Computed values

Calculations on Ir2CoO6 (space group C2/c) with DFT-r2SCAN yield a net spin moment of 0.33 μB/atom.
With TPSS, we obtain for the scandium indium gallium selenide Sc2InGaSe6 (space group P-6m2, no. 187) a mean atomic volume of 26.1 Å3/atom.
Calculations on the Pd-Ni-Cu-Ga compound PdNiCu4Ga4 (space group P4mm, no. 99) with PW91 yield a formation energy per atom of -0.12 eV/atom.
With RPBE, we obtain for fcc cobalt metal a second-order elastic constant C12 of 150.0 GPa, a second-order elastic constant C44 of 131.2 GPa, a largest local magnetic moment (spin contribution) of 1.763 μB, a Poisson's ratio (Hill) of 0.287, a longitudinal sound velocity vl (polycrystalline) of 5.980 km s⁻¹ and a polycrystalline shear wave velocity of 3.271 km s⁻¹. When it is measured, the C12 is 160 GPa (298 K), the C44 is 92 GPa (298 K) and the Poisson's ratio is 0.337 (β (fcc), 298 K). When Co (cubic close-packed (fcc), nanocrystalline, Fm-3m) is measured, the ordered moment is 1.8 μB (film, 21.6 nm, for Co, 300 K, SQUID magnetometry). When Co (hcp, P63/mmc) is measured, the longitudinal speed of sound is 5798 m/s (polycrystal) and the transverse speed of sound is 3037 m/s (polycrystal).
With DFT-PBE, we obtain for the niobium molybdenum nitride Nb3Mo5N8 (space group Cm, no. 8) (+0.8% uniaxial deformation along [100]) (remark: doubtful: the differences between the cells may be largely numerical noise or rounding) a density of states N(E) averaged over approximately EF ± 0.4 eV of 0.448 states/eV per atom.
Calculations on the Co-Cu compound Co2Cu (space group I4/mmm, no. 139) with DFT-PBE yield a formation energy per atom of 0.11 eV/atom.
With DFT-PBE, we obtain for fluorite-type platinum dialuminide (+2% (001) biaxial strain) a calculated density of 7.751 g/cm^3, a mean distance to the closest neighbouring atom of 2.589 Å, a shortest center-to-vertex distance in the Al coordination polyhedron of 2.589 Å, a longest Al–neighbour distance in the first coordination sphere of 2.589 Å and a strain perpendicular to the (001) plane of -2.365 %. In the lab, unstrained PtAl2 (Fm-3m) shows a density of 7.963 g/cm³ (X-ray).
With DFT-PBE, we obtain for wurtzite aluminium nitride (space group P63mc, no. 186) (-4.5% uniaxial deformation along [11-20]) a total (electronic + ionic) dielectric constant of 8.5. Experiment gives unstrained AlN (wurtzite, P63mc) a static permittivity of 9 (at 1 MHz).
Calculations on the magnesium zinc oxide Mg3ZnO4 (space group Cmmm, no. 65) with WC yield a computed band gap of 3.35 eV.
Calculations on the scandium indium nitride ScInN2 (space group R-3m, no. 166) with r²SCAN0 yield a computed band gap of 4.17 eV.
With DFT-PBE, we obtain for tantalum monophosphide (space group P-62m, no. 189) a compression modulus of 160 GPa. Experiment gives TaP (I41md) a bulk modulus of 225 GPa (synchrotron XRD in a diamond anvil cell).
With r²SCAN+D3(BJ), we obtain for β-germanium(IV) bromide (pressurized to 3 GPa) a computed minimum direct band gap of 3.258 eV.